| Crystal | Symmetry | System | expt. | Functional | Result |
|---|---|---|---|---|---|
| cubic double perovskite BYNO | - | +2.4% biaxial strain in the (001) plane, other dimensions held | unstrained Ba2YNbO6 (Fm-3m): band gap 3.8 eV (powder, diffuse reflectance) | HSE06@PBE | calculated smallest direct gap 4.721 eV |
| Sn2SeTe | Cm | -1% uniaxial strain along [100] | - | r²SCAN+rVV10 | longest distance from Te to its first shell of neighbours 3.393 Å; mean transverse strain 0.159 % |
| rhombohedral intermetallic Co₄Ga₃Pb | R3̄m, rhombohedral | - | - | AM05 | calculated band gap 0.00 eV |
| rhombohedral BaSrSeTe | R3m, rhombohedral | - | - | HSE06 | lattice constant a 4.701 Å; lattice constant c 23.14 Å; density 4.853 g/cm³; mean distance to the nearest neighbour 3.272 Å |
| monoclinic C₁₀H₄P₂S₂ | P2₁/c, monoclinic | - | - | rVV10 | mean electron mass 1.08 m_e |
| orthorhombic intermetallic TaWIr₃Co₃ | Amm2, orthorhombic | - | - | optB88-vdW | density of states within about 0.2 eV of the Fermi level 0.721 states/eV per atom; spin polarisation near the Fermi level 5.23 %; largest spin moment on one atom 0.247 μB |
| monoclinic intermetallic Fe₅Co₂Ni₅ | C2/m, monoclinic | - | - | PBEsol | net moment 1.61 μB/atom |
| Pd3Al5 | Pmmm | on the lattice of Ag3Al5 | - | HSE06 | calculated band gap 0.00 eV |